crystal	symmetry	case	functional	average volume per atom [Å3/atom]	expt.
Na2BaP2	I4/mmm	-	vdW-DF3-opt2	25	-
CdZn3S3Te	Cm	+3% uniaxial strain along [100]	Stillinger-Weber (force field)	23	-
Ir₂RhCu	Pmm2	-	r²SCAN	14	-
Ga₂Al₂PSb₂As	C2	-	PET-OMat-S (machine-learned potential)	26	-
HP3-SiS₂	-	-	SCAN+rVV10	22	volume 21.34 Å³/atom (diffraction)
Tl₃TaS₄	I-43m	-	r²SCAN	29	volume 28.20 Å³/atom (diffraction)
PbGa₂S₂Se₂	Cccm	-	SevenNet-l3i5 (machine-learned potential)	26	-
Sc₄Zn₃Mg	R-3m	-	PBEsol	19	-
NaSc₂BiO₆	R3	-	MACE-MPA-0 (machine-learned potential)	13	-
CaBiN	Pmmn	-	r²SCAN	22	-
Ca₂SnTe₃	P-3m1	-	LDA	30	-
Fe₂O₃	R-3c	-	PBEsol	8	volume 10.06 Å³/atom (diffraction)
NiAs-type PtSn	P63/mmc	+1.5% biaxial strain in the (0001) plane	PBEsol	20	unstrained PtSn (P63/mmc): volume 19.78 Å³/atom (diffraction)
Ta6C5	C2/m	-	PBEsol	12	-
GaAl₂As₂Bi	I-4m2	-	PET-MAD-S 1.6 (machine-learned potential)	26	-
AgIn2AsTe2	I-4m2	-	PBEsol	31	-
In3AlO6	P-6m2	-	r²SCAN	12	-
Y2Ni2Ga	Immm	-	PBEsol	18	-
FrLi₃S₂	P-3m1	-	PBEsol	32	-
Nb₁₁Ni	Immm	-	SevenNet-0 (machine-learned potential)	18	-
Al₃P₂As	I-4m2	-	PBEsol	21	-
Ti2HfC	P63/mmc	-	r²SCAN	15	-
GeSi8C	R3m	-	PBEsol	18	-
In₄AlSb₄As	Imm2	-	r2SCAN+SOC	32	-
Mo₂TiSi₃	Amm2	-	r²SCAN	14	-
Pb₃HgSTe₃	R3m	-	PBEsol	30	-
In₂Al₃As₅	I-4m2	at 3 GPa	HSE06	24	-
Na₂HgSiS₂Se₂	Fmm2	-	HSE06	26	-
SrPd2In	P63/mmc	-0.5% uniaxial strain along [11-20]	HSE06	24	-
Ag₅Li	Pmmm	-	r²SCAN	17	-
LuCuO₂	P6₃/mmc	-1.5% biaxial strain in the (10-10) plane	MS0	14	-
MgO	P4₂/mnm	-	optB88-vdW	12	MgO (Fm-3m): volume 9.33 Å³/atom (diffraction)